Simulation summary

YGaH6 (R-3m) by revTPSS → atomic volume 8.5 Å³ per atom
rhombohedral Cs₃SbTe₃ (R3m, no. 160) by B3PW91 → atomic volume 50.6 Å³ per atom
orthorhombic Pb₂IrRhN₂ (Pmmm, no. 47) by rMS-RPBEl → atomic volume 18.9 Å³ per atom
tetragonal ScRh₂Pt (P4/mmm, no. 123) by LDA → atomic volume 14.5 Å³ per atom
Al5C3N (P63mc), +1% uniaxial strain along [11-20] by PBEsol → atomic volume 11.4 Å³ per atom [observed: unstrained Al5C3N (P63mc): volume 11.22 Å³/atom (diffraction)]
triclinic Sc₂Si₄O₁₁ (P1̄, no. 2) by r2SCAN+rVV10 → atomic volume 14.3 Å³ per atom
tetragonal TaSi₅Mo₂Ru₄ (I4/mmm, no. 139) by PET-OMAD-S (machine-learned potential) → atomic volume 13.3 Å³ per atom
orthorhombic CdMg₃TeSSe₂ (Amm2, no. 38) by r²SCAN → atomic volume 27.6 Å³ per atom
rhombohedral YZr₂ (R3̄m, no. 166) by HSE06 → atomic volume 26.4 Å³ per atom
wurtzite aluminum arsenide (P6₃mc, no. 186), at 4 GPa by GFN1-xTB (tight binding) → atomic volume 20.6 Å³ per atom [observed: AlAs (F-43m) at ambient pressure: volume 22.67 Å³/atom (diffraction)]
orthorhombic Ga₄N₂AsSb (Pmm2, no. 25) by PET-MAD-S 1.6 (machine-learned potential) → atomic volume 17.9 Å³ per atom
tetragonal ordered Sc₀.₅Al₀.₅N (P4̄m2, no. 115) by AM05 → atomic volume 12.3 Å³ per atom
trigonal YScAg₂Ge₂ (P3m1, no. 156) by HSE06 → atomic volume 20.0 Å³ per atom
rhombohedral ordered In₀.₂Ga₀.₈As (R3m, no. 160) by GFN1-xTB (tight binding) → atomic volume 24.2 Å³ per atom
tetragonal Cs₂CaCdBi₂ (P4̄m2, no. 115) by r²SCAN → atomic volume 41.7 Å³ per atom
Li2PbGeS4 (I-42m) by PET-OMat-S (machine-learned potential) → atomic volume 21.4 Å³ per atom
tetragonal Na₆S₂Se (I4/mmm, no. 139) by PBEsol+U → atomic volume 23.9 Å³ per atom
rhombohedral magnesium telluride (MgTe) (R3̄m, no. 166) by PET-MAD-S 1.6+D3(BJ) (machine-learned potential) → atomic volume 32.3 Å³ per atom [observed: MgTe (P63mc): volume 32.42 Å³/atom (diffraction)]
Sc2MnAgC (P4/mmm), +1% uniaxial strain along [001] by PBEsol → atomic volume 15.5 Å³ per atom
orthorhombic InGaTeS₂ (Cmc2₁, no. 36) by rVV10 → atomic volume 26.4 Å³ per atom
rhombohedral zirconium disulfide (ZrS₂) (R3̄m, no. 166) by LDA → atomic volume 21.8 Å³ per atom
rhombohedral Sc₃In₃GaN₇ (R3m, no. 160), +1% biaxial strain in the (0001) plane by r²SCAN → atomic volume 11.8 Å³ per atom
orthorhombic Ba₂Ni₂SnSbGe₄ (Amm2, no. 38) by HSE06 → atomic volume 22.0 Å³ per atom
tetragonal YAsTe (P4/nmm, no. 129) by PBEsol → atomic volume 24.1 Å³ per atom